Simulation summary

Q: What does r2SCAN meta-GGA give for Na2PbSiO5 in P4/nmm?
A: The formation energy from the elements is -2.02 eV atom⁻¹.

Task: estimate the r2SCAN meta-GGA result for LiSc2TaC2 in P63/mmc.
Answer: formation energy from the elements -0.59 eV atom⁻¹

Q: What does r²SCAN+rVV10 give for RbS in P-62m?
A: The formation energy from the elements is -1.10 eV atom⁻¹.

Q: What does r2SCAN meta-GGA give for C15 TiFe2?
A: The formation energy from the elements is -0.22 eV atom⁻¹.
Experiment gives TiFe2 (P63/mmc) a formation enthalpy of -81.6 kJ/mol, or -0.2819 eV/atom (298 K, solution calorimetry in liquid Al).

Task: estimate the r2SCAN meta-GGA result for CoVO(PO4) in C2/c.
Answer: formation energy from the elements -2.22 eV atom⁻¹

Task: estimate the r2SCAN meta-GGA result for RaRu2O6 in P-31m.
Answer: formation energy from the elements -1.58 eV atom⁻¹

Task: estimate the r2SCAN meta-GGA result for Ca2Ag2In in P4/mbm.
Answer: formation energy from the elements -0.38 eV atom⁻¹

Q: What does r2SCAN meta-GGA give for SrPdInF in P4/nmm?
A: The formation energy from the elements is -1.91 eV atom⁻¹.

Task: estimate the r2SCAN meta-GGA result for Os3As2P4 in Pnnm.
Answer: formation energy from the elements -0.49 eV atom⁻¹

Task: estimate the r2SCAN meta-GGA result for Na3LaAl2P4 in Cm.
Answer: formation energy from the elements -0.85 eV atom⁻¹

Task: estimate the r2SCAN meta-GGA result for Cu2CrO5 in C2/c.
Answer: formation energy from the elements -1.23 eV atom⁻¹

Task: estimate the r2SCAN meta-GGA result for Ba3In2Pb2 in Immm.
Answer: formation energy from the elements -0.71 eV atom⁻¹

Task: estimate the PBE0 result for tetragonal Mg2TiO4.
Answer: formation energy from the elements -3.03 eV atom⁻¹
Experimentally, Mg2TiO4 (Fd-3m) has a formation enthalpy of -2164 kJ/mol (298 K).

Q: What does r²SCAN+rVV10 give for Ta2NbBr2Cl5 in C2/m?
A: The formation energy from the elements is -1.36 eV atom⁻¹.

Task: estimate the HSE06 hybrid DFT result for NaCuSe in F-43m.
Answer: formation energy from the elements -0.59 eV atom⁻¹

Q: What does r²SCAN+rVV10 give for KSn2Cl5 in I4/mcm?
A: The formation energy from the elements is -1.51 eV atom⁻¹.